DFT results

Within DFT-r2SCAN, Lu2B3C3 (Pmc2_1) (no spin) is found to have a crystallographic density D_x of 8.85 g/cc, a cohesive energy per atom of 6.72 eV atom⁻¹ and a DOS at E_F of 0.16 per eV per atom.

Experiment gives KBH4 (P42/nmc) a volume of 12.01 Å³/atom (diffraction). Within DFT-PBE, tetragonal potassium borohydride is found to have a volume of 13 Å^3/atom.

Within DFT-PBE, Sc3Ti2Ge3 (P63/mcm) is found to have a crystallographic density D_x of 5.06 g/cc, an E_compound − E_competing phases of 5 meV/atom, a cohesive energy per atom of 5.05 eV atom⁻¹ and a DOS at E_F of 0.93 per eV per atom.

NaVN2 (Pna2_1) was studied in DFT-r2SCAN, where its crystallographic density D_x equals 3.14 g/cc, its E_compound − E_competing phases equals -63 meV/atom and its cohesive energy per atom equals 4.75 eV atom⁻¹.

Within DFT-r2SCAN, LaMnNi4 (P6222) is found to have a calculated energy gap of 0.0 eV.

Within r²SCAN+U+rVV10, TlVI4 (P-1) is found to have a formation energy per atom of -0.6 eV atom⁻¹.

Within DFT-r2SCAN, YIrPtSnSi (P4/nmm) is found to have a formation energy per atom of -1.1 eV atom⁻¹.

Within DFT-r2SCAN, KAlSCl2 (Ima2) is found to have a magnetic moment per atom of 0.0 μB per atom.

Within r²SCAN+rVV10, Cs3Ag4C16Cl7 (Pm) is found to have a crystallographic density D_x of 3.93 g/cc, an E_compound − E_competing phases of 47 meV/atom, a cohesive energy per atom of 5.52 eV atom⁻¹ and a DOS at E_F of 0.01 per eV per atom.

NbVBr2Cl4 (C2) was studied in r²SCAN+U+rVV10, where its site magnetic moment (max.) equals 2.39 μB and its μ_0M equals 0.00 T.

Within rev-vdW-DF2, WTeS (R3m) is found to have a crystallographic density D_x of 8.79 g/cc and an E_compound − E_competing phases of 92 meV/atom.

Within DFT-HSE06, Mg3B2N4 (Ccce) is found to have a calculated energy gap of 3.9 eV.

ThAsS (P4/nmm) was studied in DFT-PBE, where its magnetic moment per atom equals 0.0 μB per atom.

lithium orthoantimonate (P-1) was studied in DFT-r2SCAN, where its crystallographic density D_x equals 4.57 g/cc, its E_compound − E_competing phases equals 40 meV/atom and its cohesive energy per atom equals 4.31 eV atom⁻¹.

GeSbH4Cl3 (P1) was studied in r²SCAN+D4, where its magnetic moment per atom equals 0.0 μB per atom.

In experiments on MgAlBO4 (Pnma), the density is 3.48 g/cm³ (sinhalite, specific gravity). MgAlBO4 (Pnma) was studied in PBE0, where its calculated minimum vertical gap between the valence and conduction bands equals 9.16 eV, its crystallographic density D_x equals 3.46 g/cc and its E_compound − E_competing phases equals -14 meV/atom.